According to PET-OMat-S (machine-learned potential), CsLiTeSe (space group P3m1) has an E<sub>form</sub> of -0.8 eV atom⁻¹. At the vdW-DF-C09 level, Sn<sub>3</sub>Hg<sub>3</sub>Se<sub>2</sub>Te<sub>4</sub> (space group C2/m) (33% unlike-species pairs, C2/m ordering) shows a N(E) within ~0.4 eV of E<sub>F</sub> of 0.373 states/eV per atom. According to PET-OMat-S (machine-learned potential), CsTiSe2 (space group C2/c) has a minimum optical phonon frequency ω<sub>min</sub> at the Γ point (imaginary modes negative) of 25.89 cm⁻¹. At the DFT-PBEsol level, Pb<sub>3</sub>Sn<sub>2</sub>ZnS<sub>6</sub> (lead tin zinc sulfide) (space group C2/m) shows an E<sub>form</sub> of -0.5 eV atom⁻¹. At the DFT-HSE06 level, Sr<sub>3</sub>Tl intermetallic (space group P4/mmm) (keeping the Sr<sub>3</sub>Al lattice) shows a G<sub>VRH</sub> of 11.58 GPa, a VRH-averaged elastic modulus E of 29.24 GPa, a single-crystal elastic constant C11 of 34.57 GPa, a single-crystal elastic constant C12 of 12.85 GPa, a single-crystal elastic constant C13 of 15.84 GPa and a single-crystal elastic constant C33 of 27.08 GPa. Measurements on unstrained V3Sn (Pm-3n) find a volume of 14.99 Å³/atom (diffraction). According to HSE12s, A15 V3Sn (space group Pm-3n) (-1% biaxial strain in the (111) plane) has a cell volume per atom of 15 Å^3/atom. At the PET-MAD-S 1.6 (machine-learned potential) level, Ge3Si3N8 (space group R3) shows a cell volume per atom of 10 Å^3/atom. At the DFT (LDA) level, FePtCu intermetallic (space group Imm2) (ferromagnetic alignment) shows a net magnetization of 1.0 Bohr magnetons per atom. According to RPA@PBEsol, CrFe<sub>2</sub>Ru intermetallic (space group I4/mmm) (remark: doubtful: it includes the strain energy of another functional's geometry) has an E<sub>form</sub> of 0.1 eV atom⁻¹. At the DFT-PBEsol level, TiAu<sub>4</sub>Zn<sub>3</sub> intermetallic (space group I4/mmm) shows a mass per unit volume of 13.62 g/cm^3, a mean NN distance of 2.683 Å, a cell length a of 6.426 Å and a length of lattice vector c of 12.18 Å. According to PBEsol+DMFT, NiAg2Cu4 (space group R3m) has a largest long-lived d-shell local moment in the paramagnetic state of 0.291 Bohr magnetons, a highest instantaneous on-site magnetic moment of the d electrons of 1.008 Bohr magnetons and a ratio of the quasiparticle effective mass to the band mass of 1.629. According to PBEsol+DMFT, Ru6CoNi (space group Pm-3) has a largest long-lived d-shell local moment in the paramagnetic state of 0.568 Bohr magnetons, a highest instantaneous on-site magnetic moment of the d electrons of 1.619 Bohr magnetons and a ratio of the quasiparticle effective mass to the band mass of 1.466. At the OFR2 level, LaPd<sub>6</sub>Sb (lanthanum palladium antimonide) (space group P4/mmm) shows a N(E) within ~0.2 eV of E<sub>F</sub> of 0.315 states/eV per atom. At the SevenNet-l3i5 (machine-learned potential) level, Ti2RuNi2Si5 (space group P4mm) shows a cell volume per atom of 13 Å^3/atom. According to vdW-DF2, Al<sub>4</sub>BP<sub>5</sub> (space group R3m) has a cell volume per atom of 20 Å^3/atom. According to DFT-r2SCAN, In<sub>2</sub>Ga<sub>5</sub>P<sub>6</sub>Sb (space group R3m) ((0001) biaxial strain, ε = +1.5%) has a calculated E<sub>g</sub> of 0.2 eV.